Simulation summary

Task: estimate the PBE result for HfMoN2 (space group P-6m2).
Answer: density of states within about 0.2 eV of the Fermi energy 0.279 states/eV per atom, Fermi-surface average of v_F 2.341 10⁵ m/s, G_Hill 181.5 GPa, Young's modulus (Voigt–Reuss–Hill average) 450.2 GPa, elastic tensor component C11 513.8 GPa and elastic tensor component C12 166.3 GPa

Q: What does PBEsol give for rutile titanium dioxide(110) (t_film = 6.4 Å)?
A: The VBM depth below vacuum is 7.37 eV.
When the (110) surface of TiO2 (P42/mnm) is measured, the ionisation energy is 7.67 eV (single crystal, (110) face, UPS work function plus XPS valence-band edge).

Q: What does LDA give for Sc2TiSiO7(010) (space group Cm) (t_film = 4.3 Å)?
A: The mean nearest-neighbour distance is 1.760 angstrom, the geometric slab thickness excluding atomic radii is 3.096 angstrom and the shortest interatomic distance is 1.606 angstrom.

Task: estimate the LDA (VWN) result for ordered MoSe0.25Te1.75 (space group Pm).
Answer: theoretical max. energy gap near E_F 0.648 eV and theoretical electronic gap between occupied and empty levels 0.648 eV

Task: estimate the SCAN result for the (110) surface of fluorite-type SrCl2 (space group Fm-3m) (17.1 Å film).
Answer: VBM depth below vacuum 6.47 eV

Q: What does PET-OMat-S (machine-learned potential) give for rocksalt yttrium bismuthide(110) (space group Fm-3m) (t_film = 13.2 Å)?
A: The E_surf is 0.89 J m-2.

Task: estimate the TPSS result for HfZr2TiN4 (space group P4/mmm).
Answer: density of states within about 0.4 eV of the Fermi energy 0.391 states/eV per atom

Q: What does PBEsol give for Li4I3Cl (space group Pm-3m)?
A: The G_Hill is 16.32 GPa, the Young's modulus (Voigt–Reuss–Hill average) is 40.30 GPa, the frequency of the highest optical mode at Γ in the computed cell is 235.6 cm-1, the Poisson's ratio (Voigt–Reuss–Hill average) is 0.235, the longitudinal wave velocity of the polycrystalline aggregate is 3.487 km s⁻¹ and the speed of sound (shear waves, polycrystal) is 2.053 km s⁻¹.

Q: What does PBE give for ordered Sn0.5Ge0.5O2 (space group I-4m2) (remark: doubtful)?
A: The direction-averaged optical dielectric constant is 4.339 and the orientationally averaged refractive index in the long-wavelength limit is 2.083.

Q: What does r²SCAN+rVV10 give for MnFeNi (space group I4mm) (remark: not the ground state; doubtful: it includes the strain energy of another functional's geometry)?
A: The formation energy from the elements is 0.04 eV atom⁻¹.

Q: What does PBE give for a substitutional hafnium impurity at the yttrium site (Hf_{Y}) in half-Heusler yttrium platinum antimonide (substituted fraction x = 1/8)?
A: The theoretical electronic gap between occupied and empty levels is 0.000 eV and the theoretical max. energy gap near E_F is 0.244 eV.
Experimentally, undoped YPtSb (F-43m) has a band gap of 0.16 eV (high-temperature resistivity).

Q: What does PBE give for Ti3Pd5(110) (space group P4/mmm) (t_film = 9.3 Å)?
A: The density of states within about 0.2 eV of the Fermi energy is 0.865 states/eV per atom.

Task: estimate the RPBE result for In2AlPAs2 (space group Cm).
Answer: theoretical lowest direct bandgap 0.896 eV

Task: estimate the PBEsol result for a neutral rubidium vacancy (V_{Rb}) (14-fold site) in Rb2K3Ba3 (space group Pmma) (32-atom supercell, referenced to the pure elements).
Answer: defect formation energy 0.40 eV

Task: estimate the PBE result for the (001) surface of CoNiGeSi (space group P21) (13.8 Å film).
Answer: mean nearest-neighbour distance 2.343 angstrom, geometric slab thickness excluding atomic radii 12.70 angstrom and shortest interatomic distance 2.252 angstrom

Task: estimate the PBEsol result for germanium diselenide(100) (space group Fdd2) (t_film = 12.7 Å).
Answer: electron affinity 4.31 eV

Task: estimate the SevenNet-0 (machine-learned potential) result for Sr2TiNbO6 (space group Fm-3m).
Answer: G_Hill 77.26 GPa, Young's modulus (Voigt–Reuss–Hill average) 199.8 GPa, frequency of the highest optical mode at Γ in the computed cell 696.1 cm-1, Poisson's ratio (Voigt–Reuss–Hill average) 0.293, longitudinal wave velocity of the polycrystalline aggregate 7.076 km s⁻¹ and speed of sound (shear waves, polycrystal) 3.828 km s⁻¹

Task: estimate the SevenNet-0+D3(BJ) (machine-learned potential) result for a neutral O vacancy (next to 1 Cd and 3 Zn) in CdZnO2 (space group R3m) (28-atom cell, from the pure elements).
Answer: defect formation energy 3.51 eV

Q: What does rev-vdW-DF2 give for a neutral selenium-on-lead antisite defect (Se_{Pb}) (next to 1 S and 5 Se) in ordered PbS0.5Se0.5 (space group P4/nmm) (supercell of 32 atoms)?
A: The theoretical max. energy gap near E_F is 0.215 eV and the theoretical electronic gap between occupied and empty levels is 0.215 eV.
In the lab, undoped PbS0.5Se0.5 (alloy, Fm-3m) shows a band gap of 0.33 eV (300 K).

Q: What does PBEsol give for RhPb2(101) (space group I4/mcm) (t_film = 4.4 Å)?
A: The density of states within about 0.2 eV of the Fermi energy is 0.830 states/eV per atom.

Q: What does r2SCAN give for a neutral silicon-on-carbon antisite defect (Si_{C}) in CSi5 (space group P-6m2) (supercell of 36 atoms)?
A: The average outward displacement of the defect's nearest neighbors is 0.301 angstrom and the greatest distance moved by any host atom is 0.318 angstrom.

Task: estimate the HSE06 result for Cd6SSe5 (space group Cm).
Answer: theoretical max. energy gap near E_F 1.607 eV and theoretical electronic gap between occupied and empty levels 1.607 eV

Q: What does PBEsol give for Mg4In8SbAs3 (space group Cm)?
A: The V/N is 24.7 Å^3/atom.

Task: estimate the PBEsol result for ScInGaN3 (space group P3m1).
Answer: elastic tensor component C13 100.8 GPa, elastic tensor component C33 398.1 GPa and elastic tensor component C44 94.88 GPa